Within r2SCAN+D3(BJ), C5 Fe1 O5 [C2/c, #15] (under 1.5 GPa pressure) is found to have a calculated E$_{gap}$ of 3.8 eV.

C$_{3}$H$_{5}$N$_{9}$ [P$\bar{1}$, #2] (-2% (001) biaxial strain) was studied in HISS, where its calculated E$_{gap}$ equals 5.2 eV.

Within SCAN, Cl8 Cs2 Hg2 Pd1 [C2/m, #12] is found to have a calculated E$_{gap}$ of 2.3 eV.

Within optB88-vdW, Cs1 K1 Se1 [P4/nmm, #129] (fixed CsTlSe cell) is found to have a calculated E$_{gap}$ of 2.0 eV.

Experiment gives AgBiSe2 (P-3m1) a band gap of 0.6 eV (at an unstated temperature). rhombohedral silver bismuth selenide [R$\bar{3}$m, #166] was studied in M11, where its calculated E$_{gap}$ equals 4.9 eV.

Mg1 S1 Se4 Zn4 [R3m, #160] ((10$\bar{1}$0) biaxial strain, ε$_{∥}$ = +1.5%, ε$_{⊥}$ = 0) was studied in HSE06, where its calculated E$_{gap}$ equals 2.4 eV.

Within HSE06, Ca3 O7 V2 [I4/mmm, #139] (fixed Sr$_{3}$V$_{2}$O$_{7}$ cell) is found to have a calculated E$_{gap}$ of 0.0 eV.

Ba1 Ir1 Sr1 Zn6 [P3m1, #156] was studied in HSE06, where its calculated E$_{gap}$ equals 0.0 eV.

Within DD-RSH-CAM, C$_{2}$H$_{8}$FN$_{4}$O$_{4}$P [Cc, #9] (under uniaxial strain of -1.5% in the [001] direction, other dimensions fixed) is found to have a calculated E$_{gap}$ of 9.6 eV.

Measurements on CdSnAs2 (I-42d) find a band gap of 0.26 eV. Within PBEsol, cadmium tin arsenide [Amm2, #38] is found to have a calculated E$_{gap}$ of 0.0 eV.

Ca8 Co1 [Fm$\bar{3}$m, #225] (-1.5% uniaxial strain parallel to [110]) was studied in HSE12s, where its calculated E$_{gap}$ equals 0.0 eV.

B4 N3 P1 [Amm2, #38] was studied in SCAN, where its calculated E$_{gap}$ equals 0.8 eV.

Ti5N4 [I4/m] was studied in LDA, where its calculated E$_{gap}$ equals 0.0 eV.

Within TASK, Ga2 Sb2 Se3 Te3 [P2/m, #10] is found to have a calculated E$_{gap}$ of 0.0 eV.

Within HSE06, As1 B1 Ga1 N1 [Pmm2, #25] is found to have a calculated E$_{gap}$ of 0.0 eV.

Cu1 Mo8 [I4/mmm, #139] (+1.5% uniaxial strain parallel to [110]) was studied in HSE06, where its calculated E$_{gap}$ equals 0.0 eV.

Within HSE06, Ba1 Cu1 Se3 Sn1 [P2$_{1}$/m, #11] (+1% (010) biaxial strain) is found to have a calculated E$_{gap}$ of 0.0 eV.

Within HSEsol, Al2 Fe9 Ga1 [C2/m, #12] (Immm ordering) is found to have a calculated E$_{gap}$ of 0.0 eV.

Within B1WC, Ga5AlP2Sb4 [C2] is found to have a calculated E$_{gap}$ of 1.2 eV.

lutetium tantalate [Cmc2$_{1}$, #36] (+3% uniaxial strain parallel to [001]) was studied in PBE0, where its calculated E$_{gap}$ equals 5.8 eV.

Cr1 Ir3 [Pm$\bar{3}$m, #221] (+0.75% uniaxial strain parallel to [111]) was studied in PBEsol+DMFT, where its calculated E$_{gap}$ equals 0.0 eV.

Within AM05, In7 Pd3 [Im$\bar{3}$m, #229] is found to have a calculated E$_{gap}$ of 0.0 eV.

Within mBJ, Nb1 O8 V1 Y2 [I$\bar{4}$m2, #119] is found to have a calculated E$_{gap}$ of 4.2 eV.

Within PBEsol, O6 Te1 W1 [Cmmm, #65] (+1.6% (100) biaxial strain) is found to have a calculated E$_{gap}$ of 0.9 eV.

B4 Ta3 Ti1 [Pmm2, #25] (+1.2% uniaxial strain parallel to [001]) was studied in r2SCAN, where its calculated E$_{gap}$ equals 0.0 eV.

Ag1 As1 Ba1 Sr1 [F$\bar{4}$3m, #216] was studied in HSE06, where its calculated E$_{gap}$ equals 0.4 eV.

Br1 F3 Pd1 Tl2 [Amm2, #38] was studied in PBEsol, where its calculated E$_{gap}$ equals 1.0 eV.

Within r2SCAN+D3(BJ), Cu1 Zn7 [Fmmm, #69] (-3% (010) biaxial strain) is found to have a calculated E$_{gap}$ of 0.0 eV.

Within HSE06, Hf1 Pd8 [I4/mmm, #139] (+1% uniaxial strain parallel to [001]) is found to have a calculated E$_{gap}$ of 0.0 eV.

silver pyrosilicate [P2/c, #13] was studied in HSEsol, where its calculated E$_{gap}$ equals 1.4 eV.

As measured, Li6PS5Cl (F-43m) has a band gap of 3.88 eV (powder, UV-vis diffuse reflectance). Li6PS5Cl [F-43m] was studied in HSE06, where its calculated E$_{gap}$ equals 3.5 eV.

Al5 Co6 Ga3 [Pm, #6] was studied in HSE06, where its calculated E$_{gap}$ equals 0.0 eV.